Calculations on C14H28Cu2O20(010) surface in P-1, triclinic (outermost layer HO (out of H2O), subsurface H (out of H2O) and H, from the bulk band edges) with HSE yield an ionization energy of 6.2 eV.

Calculations on CaSb2O4(60-1) surface in C2/m, monoclinic (outermost layer a half layer of Sb, subsurface O, O, O, a half layer of Sb, Ca, a half layer of Sb, O, O, O, O, O, a half layer of Sb and Ca, from the bulk band edges) with r²SCAN+rVV10 yield an ionization energy of 5.4 eV.

With HSE, we obtain for Mn4NiO8(100) surface in C2/m, monoclinic (outermost layer 2 O, subsurface Mn, from the bulk band edges) an ionization energy of 7.3 eV.

With r²SCAN, we obtain for the (20-3) surface of PtSi3P2 in P1 (ending in PtSi1.5P (out of PtSi2P) over SiP, from the bulk band edges) an ionization energy of 5.2 eV.

With r²SCAN, we obtain for the (100) surface of Bi2(SeO3)3 (bismuth selenite) in P21/c, monoclinic (outermost layer O, subsurface Se, from the bulk band edges) an ionization energy of 6.9 eV.

Calculations on lacunar spinel Mo4GaSe8(111) surface (outermost layer Ga, subsurface Se, from the bulk band edges) with r²SCAN yield an ionization energy of 5.6 eV.

Calculations on C10H4O4Pb(001) surface in P-1, triclinic (outermost layer Pb (out of PbO), subsurface O (out of HO), H (out of HO), O (out of PbO) and C, from the bulk band edges) with HSE yield an ionization energy of 6.0 eV.

With HSE, we obtain for ZnCd3Se4(110) surface in P-43m, cubic (outermost layer Se, subsurface 2 Cd, from the bulk band edges) an ionization energy of 6.3 eV.

Calculations on AlGaP2(100) surface in P-4m2, tetragonal (outermost layer GaP, subsurface AlP, from the bulk band edges) with r²SCAN yield an ionization energy of 5.8 eV.

Calculations on the (001) surface of C6H7BrN2O3Pb in P21/c (ending in H over 2 H (out of H2N), N (out of H2N), C and C, from the bulk band edges) with r²SCAN+rVV10 yield an ionization energy of 5.8 eV.

With r²SCAN, we obtain for Al4BaO7(100) surface in Pmn21, orthorhombic (outermost layer Al, subsurface 2 O, from the bulk band edges) an ionization energy of 7.2 eV.

With HSE, we obtain for the (10-14) surface of Ba3Mn2IrO9 in R-3m (ending in 2 O over Ba, from the bulk band edges) an ionization energy of 5.0 eV.

With r²SCAN, we obtain for the (101) surface of Cu2ScO4 in I41/a (ending in O over O and 3 Cu, from the bulk band edges) an ionization energy of 6.8 eV.

Calculations on the (112) surface of GaVO4 (gallium vanadate) in I-4, tetragonal (outermost layer O, subsurface 2 O, from the bulk band edges) with r²SCAN yield an ionization energy of 9.0 eV.

With r²SCAN, we obtain for MoCaSr2O6(100) surface in Pmmn, orthorhombic (outermost layer 2 O, subsurface Sr2CaMoO2, from the bulk band edges) an ionization energy of 6.1 eV.

With r²SCAN, we obtain for the (010) surface of brannerite-type MgV2O6 in C2/m (ending in MgV2O6 over MgV2O6, from the bulk band edges) an ionization energy of 7.5 eV.

Calculations on the (40-1) surface of Bi2OS2 in C2/m (ending in half a plane of Bi over S (out of OS), O (out of OS), half a plane of Bi and S, from the bulk band edges) with HSE yield an ionization energy of 5.2 eV.

Calculations on CuBaSeF(101) surface in P4/nmm, tetragonal (outermost layer Se, subsurface CuF, from the bulk band edges) with r²SCAN yield an ionization energy of 3.8 eV. As measured, CuBaSeF (P4/nmm) has an ionisation energy of 5.17 eV (film, XPS/UPS).

Calculations on the (10-12) surface of CdZnTe2 in P3m1 (ending in half a plane of Te over Zn, from the bulk band edges) with r²SCAN+rVV10 yield an ionization energy of 5.9 eV.

Calculations on scheelite hafnium germanate(101) surface (outermost layer O, subsurface Ge, from the bulk band edges) with r²SCAN yield an ionization energy of 8.3 eV.

With HSE, we obtain for the (110) surface of Ni(BF4)F in C2/c (ending in F over B, F and F, from the bulk band edges) an ionization energy of 10.4 eV.

With r²SCAN+rVV10, we obtain for BiTeSe(20-1) surface in C2/m, monoclinic (outermost layer Se, subsurface Te, from the bulk band edges) an ionization energy of 5.1 eV.

With r²SCAN, we obtain for the (112) surface of Ti2Ni2GaSb in I-42d (ending in Ti over Ti and 2 Ni, from the bulk band edges) an ionization energy of 3.8 eV.

With r²SCAN, we obtain for the (010) surface of Ag5VS4F2 in Amm2 (ending in Ag2F over S, from the bulk band edges) an ionization energy of 5.9 eV.

Calculations on Cu2CsBr3(010) surface in Cmcm, orthorhombic (outermost layer Cs, subsurface Br, from the bulk band edges) with r²SCAN+rVV10 yield an ionization energy of 4.4 eV.

With r²SCAN+rVV10, we obtain for β-silver tetraiodomercurate(102) surface (outermost layer I, subsurface Ag2HgI2, from the bulk band edges) an ionization energy of 6.2 eV.

Calculations on t-zirconia(100) surface (outermost layer ZrO2, subsurface ZrO2, from the bulk band edges) with HSE yield an ionization energy of 6.6 eV.

Calculations on beta-platinum dioxide(100) surface (outermost layer O, subsurface Pt, from the bulk band edges) with r²SCAN yield an ionization energy of 7.5 eV.

With HSE, we obtain for the (11-20) surface of Na2TiF6 (sodium hexafluorotitanate) in P321, trigonal (outermost layer 2 Na, subsurface 2 F, from the bulk band edges) an ionization energy of 10.0 eV.

Calculations on SnSr2SbAs(100) surface in P21/m, monoclinic (outermost layer SnSb, subsurface Sr, from the bulk band edges) with HSE yield an ionization energy of 4.1 eV.

Calculations on Sb3AsS6(010) surface in Pmc21, orthorhombic (outermost layer S, subsurface As, S, S and Sb, from the bulk band edges) with r²SCAN+rVV10 yield an ionization energy of 6.5 eV.

With r²SCAN, we obtain for the (11-23) surface of YAB (YAB) (outermost layer O, subsurface 2 O, from the bulk band edges) an ionization energy of 7.6 eV.